First-principles data

When rhombohedral GeI3Tl (R3m, no. 160) (-0.8% uniaxial strain along [0001]) is calculated with DFT-r2SCAN, the V/N is 43.4 Å³/atom.
We ran DFT-PBE on cubic Co3O4 (Fd-3m, no. 227) (-0.75% uniaxial strain along [001]) (remark: doubtful) and found that its V/N is 9.3 Å³/atom. In experiments on unstrained Co3O4 (Fd-3m), the volume is 9.43 Å³/atom (301 K, diffraction).
We ran vdW-DF2 on 3R-MoSSe (R3m) (+3% uniaxial strain along [11-20]) and found that its minimum optical phonon frequency ω_min at the Γ point (imaginary modes negative) is 171.7 cm^-1.
When trigonal HfMoS3Te (P3m1, no. 156) (+1% biaxial strain in the (0001) plane) is calculated with rev-vdW-DF2, the lattice strain Δd/d0 of the (0001) planes is -0.514 %.
We ran DFT-r2SCAN on tetragonal N2SnSr (P4/nmm, no. 129) (at 20 GPa) (remark: doubtful) and found that its mh* (harmonic average over directions) is 0.880 m0.
We ran DFT-PBE on tetragonal Fe3Ho2Sb4 (I4/mmm, no. 139) and found that its lattice parameter along the a axis is 4.239 Å and its unit cell dimension c is 42.04 Å.
When rhombohedral Mo4N5Ti (R-3m, no. 166) is calculated with SevenNet-l3i5 (machine-learned potential), the minimum optical phonon frequency ω_min at the Γ point (imaginary modes negative) is -122.7 cm^-1.
When LaCuOSe (P4/nmm) (+2% biaxial strain in the (001) plane) is calculated with DFT-PBEsol, the minimum optical phonon frequency ω_min at the Γ point (imaginary modes negative) is 34.40 cm^-1, the mean high-frequency relative permittivity is 8.421 and the directionally averaged long-wavelength refractive index is 2.902.
We ran PW91 on cubic GeSe (at 4.5 GPa) and found that its theoretical band gap Eg is 0.00 eV. Experiment gives GeSe (Pnma) at ambient pressure a band gap of 1.08 eV (indirect).
When BaSrTi2O6 (P4/mmm) (at 1.5 GPa) is calculated with PBEsol+U (remark: doubtful), the mh* (harmonic average over directions) is 1.104 m0.
We ran GW (G₀W₀@PBE) on β-InSe (P63/mmc) (-4.5% biaxial strain in the (0001) plane) and found that its theoretical band gap Eg is 1.79 eV. In experiments on unstrained InSe (P63/mmc), the band gap is 1.28 eV.
We ran DFT-PBEsol on BaCaHf2O6 (P4/mmm) (remark: doubtful: it includes the strain energy of another functional's geometry) and found that its formation energy per atom is -3.41 eV per atom.
When orthorhombic HfO6TiZr (Imm2, no. 44) is calculated with DFT-HSE06, the theoretical band gap Eg is 3.23 eV.
When rhombohedral LiNO3 (R3m, no. 160) is calculated with r²SCAN+D3(BJ) (remark: doubtful), the electron effective mass is 2.42 m0.
When monoclinic Cl8ScTa (P2, no. 3) is calculated with HSE03, the theoretical band gap Eg is 2.87 eV.
We ran PET-OMat-S (machine-learned potential) on tetragonal Ge2LaMn2 (I4/mmm, no. 139) and found that its V/N is 18.2 Å³/atom.
When L10 FeNi is calculated with PET-OMat-S (machine-learned potential), the single-crystal elastic constant C44 is 121.6 GPa, the νH is 0.287, the isotropic aggregate VP is 5.788 km s⁻¹, the transverse sound velocity vt of the polycrystalline aggregate is 3.163 km s⁻¹ and the Debye temperature (elastic) is 469.4 K. Experimentally, FeNi (alloy, Fm-3m) has a Debye temperature of 419 K (from elastic constants, from low-temperature single-crystal elastic constants).
When tetragonal Ga2S2Te (I4/mmm, no. 139) is calculated with DFT-r2SCAN, the V/N is 19.8 Å³/atom.
We ran DFT-PBE on an ultrathin sheet of Hf2S3Te3 (+1% biaxial strain in its plane) and found that its electron work function is 4.83 eV.
We ran MACE-MPA-0 (machine-learned potential) on Pb2SeTe (Pmc21) (+3% biaxial strain in the (100) plane) and found that its V/N is 35.1 Å³/atom.
When AlN is calculated with DFT (LDA), the G_VRH is 123.8 GPa, the Hill-averaged Young's modulus is 310.6 GPa, the single-crystal elastic constant C11 is 396.4 GPa, the single-crystal elastic constant C12 is 144.6 GPa and the single-crystal elastic constant C13 is 112.8 GPa. As measured, AlN (P63mc) has a shear modulus of 127 GPa (typical polycrystalline ceramic, density 3.23 g/cm3), a Young's modulus of 310 GPa (ceramic, 99.8% purity), a C11 of 410.5 GPa (single crystal, 300 K), a C12 of 149 GPa (wurtzite, 298 K) and a C13 of 98.9 GPa (single crystal, 300 K).
We ran MACE-MPA-0 (machine-learned potential) on hexagonal C2GaNb (P63mc, no. 186) (+1.5% biaxial strain in the (11-20) plane) (remark: doubtful: it relaxed to a cell whose proportions differ from the given one's by over 8%) and found that its minimum optical phonon frequency ω_min at the Γ point (imaginary modes negative) is 81.79 cm^-1.
When monoclinic Br3CsI3RbSn (C2, no. 5) is calculated with WC (remark: doubtful: it includes the strain energy of another functional's geometry), the formation energy per atom is -1.23 eV per atom.
When monoclinic O6RuSnSr2 (C2/m, no. 12) is calculated with DFT-PBE, the formation energy per atom is -1.94 eV per atom.
When trigonal Hg2SSe (P3m1, no. 156) is calculated with PBEsol+D3(BJ), the minimum optical phonon frequency ω_min at the Γ point (imaginary modes negative) is 13.46 cm^-1.
We ran optB88-vdW on W (Im-3m) and found that its V/N is 16.1 Å³/atom. When it is measured, the volume is 15.85 Å³/atom (298 K, diffraction).
We ran GFN1-xTB (tight binding) on Ru (-1.2% biaxial strain in the (11-20) plane) (remark: without LO-TO splitting) and found that its highest phonon wavenumber at q = 0 (without LO–TO splitting) is 229 cm^-1.
When TiSiO4 (P-6m2) is calculated with DFT-PBE, the theoretical band gap Eg is 3.81 eV.
We ran HSE06@PBE on InGaPAs (P3m1) and found that its theoretical band gap Eg is 1.02 eV.
When trigonal CdMg2O4Zn (P3m1, no. 156) is calculated with DFT (LDA), the formation energy per atom is -2.02 eV per atom.
We ran PBEsol+D3(BJ) on hexagonal O2Si (P6322, no. 182) (at 2 GPa) and found that its V/N is 14.2 Å³/atom. When O2Si (P3221) at ambient pressure is measured, the volume is 12.56 Å³/atom (298 K, diffraction).
We ran PET-OMAD-S (machine-learned potential) on hexagonal close-packed Ti (+1% uniaxial strain along [1-100]) and found that its minimum optical phonon frequency ω_min at the Γ point (imaginary modes negative) is 108.0 cm^-1.